First-principles data

## β-trisilicon tetranitride, +2.25% uniaxial strain along [0001]
PBE results
remark: without LO-TO splitting
highest Γ-point phonon frequency: 1008 cm-1
lab value: unstrained Si3N4 (P63/m): highest zone-centre phonon = 1047 cm⁻¹ (Raman)

## rhombohedral BiAlO3 (R3c)
r2SCAN results
theoretical bandgap energy: 3.27 eV